Computed values

Calculations on NiPd$_{5}$Fe$_{2}$ (space group I4/mmm) with EAM (force field) yield a shear modulus (Hill average) of 55.81 GPa, a Young's modulus (Hill average) of 152.1 GPa, a highest zone-centre vibration of the computed cell of 246.3 cm⁻¹, an energy of mixing from Ni3Fe and Pd3Fe in the Pm-3m structure of 20.32 meV/atom, a Poisson's ratio (Hill average) of 0.363 and a longitudinal speed of sound in a polycrystal of 4.929 km/s.

With HSE06, we obtain for SrCo$_{3}$B$_{2}$ (space group P6/mmm) a density of states within about 0.4 eV of the Fermi level of 0.170 states/eV per atom.

Calculations on Ti$_{4}$FeRu$_{3}$Al$_{8}$ (space group P$\bar{4}$3m) with WC (remark: doubtful: it includes the strain energy of another functional's geometry) yield an energy of mixing from TiRuAl2 and TiFeAl2 in the F-43m structure of 2.462 meV/atom.

With r2SCAN, we obtain for a Sn dopant on a Ga site (SnGa) in YCu$_{3}$Ga$_{2}$ (space group P6/mmm) (on 1 of 12 sublattice sites) a density of states within about 0.4 eV of the Fermi level of 0.420 states/eV per atom.

With PBEsol, we obtain for a S dopant on a B site (SB) in WB (space group C2/c) (on 1 of 14 sublattice sites) a density of states within about 0.4 eV of the Fermi level of 0.379 states/eV per atom.

Calculations on Rb$_{2}$TiBrCl$_{5}$ (space group I4mm) with HSE06 yield an elastic Debye temperature of 150.8 K.

Calculations on hexagonal NdH3O3 with HSE06 yield a largest spin moment on one atom of 2.937 μB.

As measured, YTaO4 (P2/c) has a volume of 12.22 Å³/atom (diffraction). With r2SCAN, we obtain for YTaO$_{4}$ (space group Pmn2$_{1}$) a volume of 13 Å³ per atom.

With r2SCAN, we obtain for ordered Ca$_{3}$Ga$_{0.5}$Al$_{0.5}$ (space group I4/mmm) a density of states within about 0.2 eV of the Fermi level of 0.696 states/eV per atom.

With PET-OMat-S (machine-learned potential), we obtain for perovskite YRuO$_{3}$ a volume of 12 Å³ per atom.

Calculations on a Br dopant on a Se site (BrSe) (next to 2 Ag, 3 Ca and 1 Y) in Ca$_{2}$YAgSe$_{4}$ (space group P2/m) (on 1 of 16 sublattice sites) with DD-PBE0 yield a calculated gap between filled and empty levels of 0.000 eV.

Calculations on the (101) surface of Zr5AlPb2 (space group I4/mcm) (12.3 Å film) with LDA (remark: doubtful: it includes the strain energy of another functional's geometry) yield a surface energy of 1.8 J/m².

With r2SCAN, we obtain for ordered Hf$_{0.5}$Ti$_{0.5}$NbO$_{4}$(010) (space group Cmm2) (t$_{film}$ = 10.1 Å) (remark: doubtful: the gap is so narrow that the bands may be crossed or inverted) a calculated band gap of 0.1 eV.

With r²SCANh, we obtain for a neutral O vacancy (next to 1 Bi and 2 In) in IrIn2BiO8 (space group Cmmm) (24-atom cell) (remark: not the ground state) a calculated widest gap near the Fermi level of 0.802 eV, a calculated gap between filled and empty levels of 0.802 eV, a net spin moment of the cell of 4 μB and a largest spin moment on one atom of 0.961 μB.

With rVV10, we obtain for As substituting for Se (site 3 of 3) in Nb2W2S5Se3 (space group P1) (1 in 6) a substitution energy of 1.5 eV.

With r²SCAN+rVV10, we obtain for the (11-20) surface of Co3Cu4 (space group R3m) (3.7 Å film) a work function of 4.5 eV.

Calculations on Hf$_{2}$Nb$_{2}$Zn (space group I4/mmm) with PBEsol yield a volume of 18 Å³ per atom.

When RbTmO2 (R-3m) is measured, a = 3.44, c = 19.4 Å (α-NaFeO2 type). With PBEsol, we obtain for RbTmO$_{2}$ (space group R$\bar{3}$m) a lattice constant a of 3.425 Å, a lattice constant c of 19.20 Å, a density of 7.314 g/cm³, a mean distance to the nearest neighbour of 2.422 Å and a shortest distance between two atoms of 2.271 Å.

With r2SCAN, we obtain for MgScGa(10$\bar{1}$0) (space group P6$_{3}$/mmc) (t$_{film}$ = 8.2 Å) a work function of 3.8 eV.

Calculations on Ta substituting for Zr in Zr2Ni2GaSb (space group Fdd2) (1 in 8) with HSE06 yield a calculated widest gap near the Fermi level of 0.672 eV and a calculated gap between filled and empty levels of 0.000 eV.

Calculations on ordered Sn$_{0.25}$Si$_{0.25}$Ge$_{0.5}$(110) (space group Imm2) (3.9-Å-thick slab passivated with hydrogen) with LDA yield an ionization energy of 5.8 eV.

With HSE06, we obtain for Si$_{2}$As$_{2}$O (space group Cmc2$_{1}$) a formation energy of -0.7 eV per atom.

With RS-DDH, we obtain for ZnHg$_{2}$SeTe$_{2}$ (space group C2) (remark: doubtful: the step to a band edge, which was taken from another method's bands, may not hold here) a calculated band gap of 1.8 eV.

With N12, we obtain for In substituting for Sb in Hf5ZnSb3 (space group P63/mcm) (16.7% In) a density of states within about 0.4 eV of the Fermi level of 0.514 states/eV per atom.

Calculations on ordered NaSbSe$_{0.5}$S$_{1.5}$ (space group Pm) with PBEsol+D3 yield an electron effective mass of 0.25 electron masses.

Calculations on a Mn dopant on a vanadium site (Mn$_\text{V}$) (site 1 of 3) in BaV$_{3}$O$_{8}$ (space group P2$_{1}$/m) (on 1 of 12 sublattice sites) with HSE06 (remark: doubtful: it includes the strain energy of another functional's geometry) yield a substitution energy of 5.7 eV.

With PBEsol, we obtain for Hg substituting for B (site 4 of 4) in B3Si (space group C2/m) (1 in 48) a substitution energy of 5.6 eV.

With r²SCAN+SOC, we obtain for a neutral Au vacancy in Pd4AuAl (space group C2/m) (36-atom cell, from the pure elements) (remark: doubtful: it includes the strain energy of another functional's geometry) a formation energy of 1.5 eV.

Calculations on an Ir dopant on a Pt site (IrPt) (site 4 of 4) in Pt$_{9}$CuSn$_{2}$ (space group P4/mmm) (on 1 of 18 sublattice sites) with rev-vdW-DF2 yield a density of states within about 0.4 eV of the Fermi level of 0.773 states/eV per atom.

Calculations on HfTi$_{2}$V$_{2}$N$_{5}$(110) (space group I4/mmm) (t$_{film}$ = 8.5 Å) with r2SCAN yield a density of states within about 0.2 eV of the Fermi level of 0.517 states/eV per atom.

Calculations on ordered In$_{0.25}$Al$_{0.75}$P$_{0.75}$Sb$_{0.25}$(11$\bar{2}$0) (space group R3m) (t$_{film}$ = 8.1 Å) with HSE06 yield a calculated smallest direct gap of 1.932 eV.

Experimentally, Tl2Au4S3 (phase not stated) has a band gap of 1.63 eV (direct). With HSE06, we obtain for Tl$_{2}$Au$_{4}$S$_{3}$ (space group Pmmn) a calculated widest gap near the Fermi level of 1.713 eV and a calculated gap between filled and empty levels of 1.713 eV.